First-principles data

Task: estimate the HSE06 result for CaZrAsPO8 (#8).
Answer: volume 13.9 Å³ per atom

Q: What does HSE06 give for the (100) surface of ScZrIn (I4mm) (6.6 Å film) (remark: doubtful: it includes the strain energy of another functional's geometry)?
A: The surface energy is 1.55 J/m².

Task: estimate the r2SCAN result for a neutral Sn-on-Pb antisite in Rb4Zn2PbSn (#38) (simulation box of 32 atoms).
Answer: calculated widest gap near the Fermi level 0.627 eV and calculated gap between filled and empty levels 0.627 eV

Task: estimate the HISS result for InGa3N3As(010) surface (#8) (film thickness 3.5 Å) (remark: doubtful: it includes the strain energy of another functional's geometry).
Answer: surface energy 0.27 J/m²

Task: estimate the DD-PBE0 result for Pb6CdTe7 (#139).
Answer: calculated widest gap near the Fermi level 0.605 eV and calculated gap between filled and empty levels 0.605 eV

Q: What does PET-MAD-S 1.6 (machine-learned potential) give for ZrTi7Se8 (Cm)?
A: The volume is 18.0 Å³ per atom.

Task: estimate the HSE06 result for Si substituting for Ga in SrPtGa (P-6m2) (1 in 8) (remark: doubtful: it includes the strain energy of another functional's geometry).
Answer: substitution energy -0.21 eV

Q: What does AM05 give for BaRu2Ge2(100) surface (#70) (film thickness 6.3 Å)?
A: The calculated band gap is 0.00 eV.

Q: What does LDA give for Mg substituting for Si in Hf2Si (I4/mcm) (1 in 8)?
A: The density of states within about 0.4 eV of the Fermi level is 0.618 states/eV per atom.

Task: estimate the HISS result for ScIn2AlN4 (#10).
Answer: calculated widest gap near the Fermi level 3.133 eV and calculated gap between filled and empty levels 3.133 eV

Q: What does r2SCAN give for Ge5Si2 (#8)?
A: The lattice constant a is 6.860 Å, the lattice constant b is 3.960 Å and the lattice constant c is 22.75 Å.

Task: estimate the PBEsol result for Ca3Ag3AsP2 (#174) (remark: doubtful).
Answer: static permittivity 27.2

Q: What does MS-PBEl give for the (11-20) surface of Si5C3 (P3m1) (6.3 Å film)?
A: The ionization potential is 4.64 eV.

Task: estimate the SevenNet-l3i5 (machine-learned potential) result for Pb3O4 (#135).
Answer: energy of formation -1.05 eV per atom
Experiment gives it a formation enthalpy of -718.6 kJ/mol (298 K, Kubaschewski thermochemical tables).

Task: estimate the r2SCAN result for a film with its surfaces parallel to the (001) planes of Al (thickness: approx. 12 Å).
Answer: calculated band gap 0.00 eV

Q: What does r2SCAN give for a neutral Au-on-Al antisite (5-fold site) in La2Pd4AuAl3 (#115) (simulation box of 40 atoms)?
A: The density of states within about 0.4 eV of the Fermi level is 0.558 states/eV per atom.